Calculations on BiSc₂AsO₆ (R3m, #160) with r2SCAN+D3(BJ) (remark: without LO-TO splitting) yield a highest Γ-point phonon frequency of 761 1/cm.

Calculations on Au3Pd2 (Immm) with HSE12 yield a DOS within ~0.2 eV of E_F of 0.203 states/eV per atom.

With HSE06+D3(BJ), we obtain for ordered Ga₀.₅Al₀.₅Te₀.₁₂₅Se₀.₈₇₅ (P3m1, #156) a calculated band-gap energy of 1.20 eV.

With HSE06 hybrid DFT, we obtain for RuPt (P4/mmm) (+1.8% shear strain between [100] and [001]) a DOS within ~0.2 eV of E_F of 1.072 states/eV per atom, an avg. Fermi velocity v_F of 5.617 10⁵ m/s, an energy relative to the unstrained structure of 2.944 meV/atom and a shear component of the stress tensor of 3.762 GPa.

Calculations on Ca2MgPAs (Cmc21) with r2SCAN+D3(BJ) (remark: doubtful: it includes the strain energy of another functional's geometry) yield a formation enthalpy of -1.28 eV atom⁻¹.

Calculations on CuRbTe (P6₃/mmc, #194) (constrained to the KCuTe lattice) with MS2 yield a calculated band-gap energy of 0.99 eV.

Calculations on RhTa (P4/nmm, #129) with MS-PBEl yield a formation enthalpy of -0.41 eV atom⁻¹.

With r2SCAN meta-GGA, we obtain for CuTaHf (P4/mmm, #123) a mean atomic volume of 17.3 A^3/atom.

With r2SCAN meta-GGA, we obtain for MgAg₂GeS₂Te₂ (Fmm2, #42) (remark: without LO-TO splitting) a highest Γ-point phonon frequency of 320 1/cm.

With DFT-LDA, we obtain for W₃NbS₂Se₆ (P3m1, #156) a mean atomic volume of 19.2 A^3/atom.

With r2SCAN-L, we obtain for In₃MgBa (I4̄m2, #119) ((001) plane strained biaxially by +1%) a mean atomic volume of 30.0 A^3/atom.

Calculations on AuTi₃N (Pm3̄m, #221) ((001) plane strained biaxially by +2%) with HISS yield a mean atomic volume of 14.0 A^3/atom.

Calculations on CaCdSn2O6 (Imm2) with r2SCAN meta-GGA yield an electron effective mass m* of 0.26 mₑ.

Calculations on TlMgRbF₄ (I4mm, #107) ((001) plane strained biaxially by +1.2%) with PET-OMat-S (machine-learned potential) yield an energy relative to the unstrained structure of 1.201 meV/atom and an average of the two in-plane principal stresses (tension taken as positive) of 0.919 GPa.

Calculations on BaCoNiSb2 (I-4m2) with DFT-LDA yield a calculated band-gap energy of 0.00 eV.

With HSE06+D3(BJ), we obtain for 4H-SnS2 (P63mc) a calculated band-gap energy of 2.18 eV. In the lab, SnS2 (P63mc) shows a band gap of 2.22 eV (4-layer polytype, optical absorption).